formula & space group & system & method & remark & result & experimental value \\
\hline
Ca2Nb2O7 & Fd-3m & Au substituting for Nb, 1 in 8 & HSE06 hybrid DFT & doubtful & calculated width of the largest electronic gap close to E$_{F}$ 1.177 eV & undoped Ca2Nb2O7 (phase not stated): band gap 4.3 eV (powder) \\
orthorhombic perovskite copper selenite & - & tellurium-for-selenium substitution ($\mathrm{Te_{Se}}$), with 12.5% tellurium & DFT (PBEsol) & - & calculated width of the largest electronic gap close to E$_{F}$ 2.061 eV; calculated highest occupied to lowest unoccupied eigenvalue gap 0.142 eV & undoped CuSeO3 (phase not stated): band gap 3.9 eV \\
Al$_{2}$CaB$_{2}$O$_{7}$ & R32, rhombohedral & zinc-for-aluminum substitution ($\mathrm{Zn_{Al}}$), substituted fraction x = 1/8 & r2SCAN meta-GGA & - & calculated width of the largest electronic gap close to E$_{F}$ 5.056 eV; calculated highest occupied to lowest unoccupied eigenvalue gap 0.000 eV & - \\
ordered Mg$_{0.5}$Zn$_{0.5}$S$_{0.25}$Te$_{0.75}$ & Pm, monoclinic & - & r2SCAN meta-GGA & - & calculated width of the largest electronic gap close to E$_{F}$ 2.022 eV; calculated highest occupied to lowest unoccupied eigenvalue gap 2.022 eV & - \\
Li3NbO4 & Pmn21 & - & r2SCAN meta-GGA & - & calculated width of the largest electronic gap close to E$_{F}$ 5.792 eV; calculated highest occupied to lowest unoccupied eigenvalue gap 5.792 eV & - \\
WZnMg$_{2}$O$_{6}$ & R3, rhombohedral & silver-for-magnesium substitution ($\mathrm{Ag_{Mg}}$) (site 2 of 2), substituted fraction x = 1/8 & r2SCAN meta-GGA & - & calculated width of the largest electronic gap close to E$_{F}$ 2.315 eV; calculated highest occupied to lowest unoccupied eigenvalue gap 0.000 eV & - \\
Mg3Zn4Se7 & R3m & neutral Zn vacancy (site 3 of 4), 42-atom cell & r2SCAN meta-GGA & - & calculated width of the largest electronic gap close to E$_{F}$ 1.889 eV; calculated highest occupied to lowest unoccupied eigenvalue gap 0.000 eV & - \\
Th3P4-type hafnium(IV) nitride & - & copper-for-hafnium substitution ($\mathrm{Cu_{Hf}}$), substituted fraction x = 1/12 & HSE06 hybrid DFT & - & calculated width of the largest electronic gap close to E$_{F}$ 0.999 eV & undoped Hf3N4 (I-43d): band gap 1.8 eV (at an unstated temperature, by x-ray absorption and emission) \\